First-principles data

crystal	symmetry	theory	HSE06 birefringence	HSE06 refractive index	measured
RbErMgBr6	P312	HSE06, on the structure from r2SCAN+rVV10, of the electrons alone, at long wavelengths	0.079	1.676	-
2H-MoSe2	-	HSE06, on the structure from r2SCAN+rVV10, of the electrons alone, at long wavelengths	1.463	3.529	size of the birefringence 1.44 (layered, uniaxial, at 1550 nm, optically negative, spectroscopic ellipsometry), refractive index 3.26 (2H, at 400 nm, Kramers-Kronig reflectivity)
Sr3SiO5	P4/ncc	HSE06, on the structure from r2SCAN, of the electrons alone, at long wavelengths	0.007	1.760	refractive index 1.785 (at 589 nm, least principal value)
Ti6Sn7O26	P2_1	HSE06, on the structure from r2SCAN, of the electrons alone, at long wavelengths	0.123	2.152	-
La2Ti4O11	P6_3	HSE06, on the structure from r2SCAN, of the electrons alone, at long wavelengths	0.114	2.374	-
SrGe5(P2Se6)3	Pc	HSE06, on the structure from r2SCAN+rVV10, of the electrons alone, at long wavelengths	0.242	2.744	-
PtS2	R-3m	HSE06, on the structure from r2SCAN+D4, of the electrons alone, at long wavelengths	1.287	3.193	-
TiSnO4	Pnc2	HSE06, on the structure from r2SCAN, of the electrons alone, at long wavelengths	0.105	2.167	-
alpha-Bi2O2(SeO3)	-	HSE06, on the structure from r2SCAN+rVV10, of the electrons alone, at long wavelengths	0.114	2.129	-
ZnGe2F6	P-3	HSE06, on the structure from r2SCAN, of the electrons alone, at long wavelengths	0.006	1.551	-
Mo16S31	R3m	HSE06, on the structure from r2SCAN+rVV10, of the electrons alone, at long wavelengths	1.536	3.457	-
KNb(BO3)2	R-3	HSE06, on the structure from r2SCAN, of the electrons alone, at long wavelengths	0.286	1.797	-
brookite TiO2	-	HSE06, on the structure from r2SCAN, of the electrons alone, at long wavelengths	0.095	2.365	size of the birefringence 0.1173 (brookite, at 589 nm, 298 K), refractive index 2.6 (brookite, at 500 nm)
Gd6WO12	R-3	HSE06, on the structure from r2SCAN, of the electrons alone, at long wavelengths	0.052	2.034	-
HfGe4S6	P-1	HSE06, on the structure from r2SCAN+rVV10, of the electrons alone, at long wavelengths	0.434	2.965	-
GdAu3O6	C2/c	HSE06, on the structure from r2SCAN, of the electrons alone, at long wavelengths	0.283	2.399	-
IrAsS	Pbca	HSE06, on the structure from r2SCAN+rVV10, of the electrons alone, at long wavelengths	0.028	3.543	-
LiZnGeTaN4	I-4	HSE06, on the structure from r2SCAN, of the electrons alone, at long wavelengths	0.151	2.327	-
OsPS	P2_1/c	HSE06, on the structure from r2SCAN+rVV10, of the electrons alone, at long wavelengths	0.115	3.685	-
SiO2	C2/m	HSE06, on the structure from r2SCAN, of the electrons alone, at long wavelengths	0.203	1.535	SiO2 (quartz): refractive index 1.544 (at 589 nm, single tabulated index); SiO2 (quartz, P3121): size of the birefringence 0.009 (amethyst quartz)
SrZn(CN2)2	Pnma	HSE06, on the structure from r2SCAN+rVV10, of the electrons alone, at long wavelengths	0.440	1.801	-
Rb3Er2Cl9	P-3m1	HSE06, on the structure from r2SCAN+rVV10, of the electrons alone, at long wavelengths	0.013	1.641	-
MoPo2	P6_3/mmc	HSE06, on the structure from r2SCAN+D4, of the electrons alone, at long wavelengths	1.391	4.109	-
CuGa2AsSe2	I-4m2	HSE06, on the structure from r2SCAN, of the electrons alone, at long wavelengths	0.011	2.978	-
GeTe	P6_3mc	HSE06, on the structure from r2SCAN+rVV10, of the electrons alone, at long wavelengths	0.785	3.982	GeTe (R3m): refractive index 6 (polycrystal, 298 K, zero-frequency limit, electronic part only)
CaSnTe2	P4/mmm	HSE06, on the structure from r2SCAN+rVV10, of the electrons alone, at long wavelengths	0.287	4.478	-
BiNbO4	C2/c	HSE06, on the structure from r2SCAN+rVV10, of the electrons alone, at long wavelengths	0.181	2.404	-
Mo3Te2Se4	Cm	HSE06, on the structure from r2SCAN+rVV10, of the electrons alone, at long wavelengths	1.421	3.643	-
SiI2	P-3m1	HSE06, on the structure from r2SCAN+rVV10, of the electrons alone, at long wavelengths	0.698	2.798	-
YTiNbO6	P21/c	HSE06, on the structure from r2SCAN, of the electrons alone, at long wavelengths	0.102	2.146	-
HfNbONS2	R3m	HSE06, on the structure from r2SCAN+rVV10, of the electrons alone, at long wavelengths	0.799	2.884	-
Ti2SnO6	P321	HSE06, on the structure from r2SCAN, of the electrons alone, at long wavelengths	0.103	2.277	-